Simulation summary

## SrPtAs (P6₃/mmc, No. 194)
DFT-PBE results
lattice constant a: 4.301 Å
lattice constant c: 9.078 Å
density: 8.166 g/cm³
mean distance to the nearest neighbour: 2.777 Å
shortest distance between two atoms: 2.483 Å
measured: a = 4.245, c = 8.951 Å (single crystal, 298 K, single-crystal X-ray diffraction)

## In₆Al₂N₇As (Cm, No. 8), indium-site germanium (GeIn) (site 5 of 6), 1 of 12 replaced
DFT-PBE results
lattice constant a: 24.13 Å
lattice constant b: 3.490 Å
lattice constant c: 6.131 Å
mean distance from the doped site to its 4 nearest neighbours: 1.944 Å
change in volume per atom: -1.882 %

## Hf2Se3Te (P3m1), S substituting for Se (site 3 of 3), 1 in 12
PBE+D3(BJ) results
lattice constant a: 3.734 Å
lattice constant c: 12.47 Å
mean distance from the doped site to its 3 nearest neighbours: 2.544 Å
change in volume per atom: -0.623 %

## Sn₂Si₄C₅Ge (Cm, No. 8)
DFT-r2SCAN results
lattice constant a: 17.34 Å
lattice constant b: 3.343 Å
lattice constant c: 5.946 Å
density: 4.925 g/cm³
mean distance to the nearest neighbour: 1.977 Å
β of the conventional cell: 109.4 °

## MgCdTe₂ (P3m1, No. 156)
DFT-r2SCAN results
lattice constant a: 4.606 Å
lattice constant c: 7.523 Å
density: 4.709 g/cm³
mean distance to the nearest neighbour: 2.812 Å
mean distance from Cd to its 4 nearest neighbours: 2.838 Å

## Cu₂GaAlSe₄ (I4̄, No. 82)
DFT-PBE results
lattice constant a: 5.658 Å
lattice constant c: 11.18 Å

## TaNbTe₈ (P422, No. 89)
DFT-PBEsol results
lattice constant a: 6.476 Å
lattice constant c: 6.772 Å
density: 7.569 g/cm³
mean distance to the nearest neighbour: 2.861 Å
shortest distance between two atoms: 2.861 Å

## Ga6P5As (Cm)
DFT-PBE results
lattice constant a: 13.16 Å
lattice constant b: 3.918 Å
lattice constant c: 11.12 Å

## W₃GeSi₅ (Cm, No. 8)
DFT-PBEsol results
lattice constant a: 8.509 Å
lattice constant b: 3.221 Å
lattice constant c: 9.673 Å

## Ga₃AlS₆ (R3, No. 146), gallium-site tin (SnGa) (site 2 of 3), 1 of 9 replaced
DFT-r2SCAN results
lattice constant a: 6.168 Å
lattice constant c: 16.77 Å
mean distance from the doped site to its 6 nearest neighbours: 2.635 Å
change in volume per atom: 2.838 %

## Si2CGe (Pmn21)
DFT-PBEsol results
lattice constant a: 3.299 Å
lattice constant b: 6.399 Å
lattice constant c: 5.578 Å
density: 3.972 g/cm³
mean distance to the nearest neighbour: 2.029 Å
shortest distance between two atoms: 1.919 Å

## CaN₂ (I4/mmm, No. 139)
DFT-PBEsol results
lattice constant a: 3.548 Å
lattice constant c: 5.914 Å
measured: a = 3.575, c = 5.984 Å (298 K, powder X-ray diffraction)